Task: estimate the PBE+D3(BJ) result for ordered MoS0.25Se1.75 [Cm] (at 4 GPa).
Answer: lattice parameter along the a axis 25.05 Å, cell length b 3.220 Å, c-axis lattice parameter 5.575 Å, density 7.337 g/cc, average nearest-neighbor distance 2.480 Å and minimum distance from S to its nearest neighbors 2.390 Å

Experiment gives InN (P63mc) a volume of 15.39 Å³/atom (diffraction).
Q: What does r2SCAN meta-GGA give for rock-salt InN [Fm-3m]?
A: The cell volume per atom is 13 Å³ per atom.

In experiments on LiRhAl2 (Fm-3m), the volume is 13.35 Å³/atom (diffraction).
Task: estimate the DFT (PBEsol) result for LiRhAl2 [Fm-3m].
Answer: cell volume per atom 13 Å³ per atom

Task: estimate the PBE+SOC result for PtTa4C4Sn [P3m1].
Answer: mean density of states in a window of roughly ±0.2 eV centred on E_F 0.567 states/eV per atom

Q: What does DFT (PBE) give for PtNiSi2 [Pmn21] (at 9 GPa)?
A: The cell volume per atom is 13 Å³ per atom.

Q: What does SCAN give for A15 Mo3Ga?
A: The mean density of states in a window of roughly ±0.2 eV centred on E_F is 0.438 states/eV per atom.

Q: What does rigid-ion Morse (force field) give for Mg5ZnO6 [Cmmm] (at 7.5 GPa)?
A: The cell volume per atom is 9 Å³ per atom.

Task: estimate the r2SCAN meta-GGA result for Ag3Ni3Sn2 [P4mm].
Answer: calculated energy gap 0.0 eV

As measured, unstrained MnSe (P63mc) has a volume of 24.70 Å³/atom (diffraction).
Q: What does PET-OMat-S (machine-learned potential) give for NiAs-type MnSe [P63/mmc] (+1% uniaxial strain along [1-100])?
A: The cell volume per atom is 19 Å³ per atom.

Task: estimate the DFT (PBE) result for In2AlN3 [P63mc].
Answer: E_f -0.3 eV atom⁻¹

Task: estimate the DFT (PBEsol) result for VSi5C6 [P-4m2] (at 5 GPa).
Answer: volume change -2.175 %

Task: estimate the DFT-LDA result for Pt5Ni3 [Cmm2] (-1% biaxial strain in the (100) plane).
Answer: mean density of states in a window of roughly ±0.2 eV centred on E_F 1.807 states/eV per atom, spin polarization ratio near the Fermi energy -39.49 % and maximum spin magnetic moment on a single atom 0.715 Bohr magnetons

Q: What does MACE-MPA-0 (machine-learned potential) give for Fe3CoNi8 [Pmmm] (-2.25% biaxial strain in the (100) plane)?
A: The cell volume per atom is 11 Å³ per atom.

As measured, NiWO4 (wolframite, P2/c) has a band gap of 2.97 eV.
Task: estimate the rev-vdW-DF2 result for NiWO4 [Cmmm] (no spin).
Answer: calculated energy gap 0.0 eV

Task: estimate the DFT (PBE) result for ordered Ta0.25Nb0.75N [Pmm2].
Answer: m_e* 0.49 m₀

Q: What does WC give for TiNbO4 [P21/c] (remark: doubtful: it includes the strain energy of another functional's geometry)?
A: The E_f is -2.7 eV atom⁻¹.